DFT (LDA) run on L12 FePd3 finished: total magnetic moment per atom = 1.07 μ_B/atom [lab value: saturation moment per atom 0.975 μB (Cu3Au type (L1_2))]
vdW-DF-cx run on double perovskite MoCoBa2O6 (remark: not the ground state) finished: total magnetic moment per atom = 0.30 μ_B/atom
DFT-HSE06 run on VF2 in P42/mnm finished: total magnetic moment per atom = 1.00 μ_B/atom
BLYP run on VTiO4 in Cmmm finished: total magnetic moment per atom = 0.17 μ_B/atom
DFT-PBEsol run on Ni2CoFe in Pmm2, (100) in-plane biaxial strain of -1.2% finished: total magnetic moment per atom = 1.37 μ_B/atom
BLYP run on Mn5NiSnGe in Amm2 finished: total magnetic moment per atom = 1.11 μ_B/atom
DFT-PBE run on MnCdTe2 in R3m, on the lattice of MnHgTe2 finished: total magnetic moment per atom = 1.25 μ_B/atom
DFT-PBEsol run on VCuLiO4 in Imma finished: total magnetic moment per atom = 0.14 μ_B/atom [lab value: saturation moment per atom 0.1643 μB (single crystal, in a saturating field, along c, 1.3 K, pulsed-field magnetisation)]
HSE03 run on CoC2N2S2, free-standing 2D crystal, uniaxially strained in-plane by +3%, normal to a shortest lattice vector finished: total magnetic moment per atom = 0.14 μ_B/atom
DFT-PBEsol run on BaMn2As2 in I4/mmm finished: total magnetic moment per atom = 0.00 μ_B/atom
WC run on NbFeO4 in Cmmm, ferromagnetically ordered finished: total magnetic moment per atom = 0.79 μ_B/atom
DFT-PBEsol run on Ba2RuNbO6 in P4/mmm finished: total magnetic moment per atom = 0.11 μ_B/atom
DFT-r2SCAN run on BiMnNa in P4/nmm finished: total magnetic moment per atom = 0.00 μ_B/atom
DFT-PBE run on ReSnS2Se2 in P3m1 finished: total magnetic moment per atom = 0.15 μ_B/atom
DFT-HSE06 run on PtCoF4 in Cmmm (remark: doubtful: the run may have ended in a false, metastable or unconverged electronic or spin state) finished: total magnetic moment per atom = 0.17 μ_B/atom
DFT-r2SCAN run on CrNiCu2F7 in Imma finished: total magnetic moment per atom = 0.10 μ_B/atom